According to SevenNet-0 (machine-learned potential), IrRh2Zn (space group I4/mmm, No. 139) (remark: doubtful: it relaxed to a cell whose proportions differ from the given one's by over 8%) has a minimum optical phonon frequency ω_min at the Γ point (imaginary modes negative) of 132.4 cm^-1.
According to MS-PBEl, Ta5Mn (space group P4/mmm) has a cell volume per atom of 17 Å³/atom.
According to HSE12s, tetradymite-type Sb2SeTe2 (under 1 GPa) has a calculated band-gap energy of 0.2 eV. As measured, Sb2SeTe2 (R-3m) at ambient pressure has a band gap of 0.34 eV (296 K, optical transmission).
According to LDA, LiY2AuO2Te2 (space group P-4m2) has a minimum optical phonon frequency ω_min at the Γ point (imaginary modes negative) of 40.86 cm^-1.
At the r2SCAN level, V4NiPd (space group P2/m) shows a cell volume per atom of 13 Å³/atom.
At the PBEsol level, Al2ScSn (space group P4/mmm, No. 123) shows a cell volume per atom of 19 Å³/atom.
At the PET-OMAD-S (machine-learned potential) level, Sc6IrRuPt4 (space group C2/m, No. 12) shows a bulk modulus B0 of 144 GPa.
At the r2SCAN level, delafossite YCuO2 (space group R-3m, No. 166) (+2% isotropic strain within the (11-20) plane) shows an a of 3.572 Å, a cell parameter along the c axis of 17.34 Å, a crystal density of 4.884 g/cm^3, a mean NN distance of 1.948 Å, a shortest Y–neighbor distance in the first coordination shell of 2.291 Å and a longest Y–neighbour distance in the first coordination sphere of 2.322 Å. Measurements on unstrained YCuO2 (3-layer polytype, R-3m) find a = 3.53, c = 17.13 Å (powder).